Experimentally, unstrained TiAg (P4/mmm) has a volume of 17.17 Å³/atom (diffraction). B11 TiAg in P4/nmm, tetragonal (ε_biax = -0.75% in the (001) plane) was studied in EAM (force field), where its atomic volume equals 18 Å³ per atom.